DFT results

monoclinic AgCu2Ba3O6 [C2/m, #12]
functional: r2SCAN
atomic volume: 16 Å³ per atom

trigonal V3NbTa2C3 [P3m1, #156]
functional: LDA
atomic volume: 12 Å³ per atom

tetragonal ZnHg3La4 [P4/mmm, #123], external pressure of 8 GPa
functional: r²SCAN+SOC
atomic volume: 25 Å³ per atom

β-tellurium trioxide, under uniaxial strain of +3% in the [0001] direction
functional: r²SCAN+D3(BJ)
atomic volume: 11 Å³ per atom
measured: unstrained TeO3 (R-3c): volume 11.27 Å³/atom (diffraction)

triclinic AlInHg2I4 [P1, #1]
functional: PBEsol
atomic volume: 37 Å³ per atom

tetragonal Cu3PdPt2 [P4/mmm, #123]
functional: HSE06
atomic volume: 14 Å³ per atom

monoclinic CdMg3O4 [C2/m, #12]
functional: TM
atomic volume: 10 Å³ per atom

cubic ZnPdAgMg [F-43m, #216]
functional: r2SCAN
atomic volume: 16 Å³ per atom

hexagonal Au3CaB [P-6m2, #187]
functional: r²SCAN+SOC
atomic volume: 18 Å³ per atom

cubic LiPd7 [Fm-3m, #225]
functional: TM
atomic volume: 14 Å³ per atom

monoclinic BaC2 (barium carbide) [C2/c, #15]
functional: optB88-vdW
atomic volume: 23 Å³ per atom

hexagonal SiGe [P-6m2, #187]
functional: PBEsol
atomic volume: 21 Å³ per atom

monoclinic GaInS2 [P21/m, #11], +2.4% isotropic strain within the (010) plane
functional: PBEsol
atomic volume: 28 Å³ per atom

monoclinic Au2SiS3 [Cc, #9]
functional: r²SCAN+rVV10
atomic volume: 21 Å³ per atom

orthorhombic AlSrBaGe [Amm2, #38]
functional: r²SCAN+D3(BJ)-ATM+SOC
atomic volume: 33 Å³ per atom

Mg3PCl3 [Pm]
functional: vdW-DF2
atomic volume: 28 Å³ per atom